DFT results

Formula & Symmetry & Case & Functional & Remark & Computed energy gap [eV] & experiment \\
\hline
ordered In$_{0.5}$Ga$_{0.5}$AlO$_{3}$ & R3, no. 146 & - & PBE0@PBE & - & 5.51 & - \\
RuNi$_{2}$Si$_{6}$ & P$\bar{3}$m1 & +4.5% shear, axes [11$\bar{2}$0] and [1$\bar{1}$00] & r²SCAN & - & 0.00 & - \\
LaCuOSe (lanthanum copper oxyselenide) & P4/nmm & -0.5% equibiaxial strain in (110) & LDA (VWN) & - & 1.40 & unstrained LaCuOSe (ZrCuSiAs type, P4/nmm): band gap 2.8 eV \\
FeCoNi$_{2}$B$_{2}$ & Fmm2 & uniaxial strain ∥ [010]: -1.2% & GGA-PBEsol & - & 0.00 & - \\
BiYO$_{3}$ & Pmm2 & - & GGA-PBE & - & 1.28 & BiYO3 (defective fluorite-type cubic, Fm-3m): smallest direct gap 3.6 eV (film, spectroscopic ellipsometry and optical transmission) \\
LuBiGa$_{2}$O$_{6}$ & P$\bar{3}$m1 & - & GGA-PBEsol & - & 1.65 & - \\
AlB$_{2}$N$_{2}$Sb & Cm & - & PW91 & doubtful: the gap is so narrow that the bands may be crossed or inverted & 0.05 & - \\
CdZn3O4 & Amm2 & - & GW (G0W0 from PBE) & - & 1.08 & CdZn3O4 (alloy, P63mc): band gap 2.46 eV (film, near-band-edge luminescence) \\
ilmenite-type LiAsO3 & R-3 & -1.6% biaxial strain in the (0001) plane & GW (G0W0 from PBE) & - & 6.55 & - \\
MgCd$_{2}$HgTe$_{4}$ & Pm & uniaxial strain ∥ [010]: -2.25% & rSCAN & - & 1.03 & - \\
CuGaBTe$_{4}$ & I$\bar{4}$ & uniaxial strain ∥ [001]: -3% & GGA-PBEsol & - & 0.00 & - \\
Pt$_{2}$HfSi & P2$_{1}$/m & - & GGA-PBEsol & - & 0.00 & - \\